Benchmark for KTmSe2 (R-3m)

Lattice constant c
- calculated, DFT-PBEsol: 22.57 Å
- lab: 22.749 Å (295 K, powder XRD)

Net moment
- calculated, DFT-HSE06: 0.5 μB/atom
- calculated, DFT-PBEsol: 0.471 μB/atom
- lab: 1.55 μB (saturation moment per atom, in a saturating field, along c, 2 K, isothermal magnetization)

Lattice constant a
- calculated, DFT-PBEsol: 4.14 Å
- lab: 4.135 Å (295 K, powder XRD)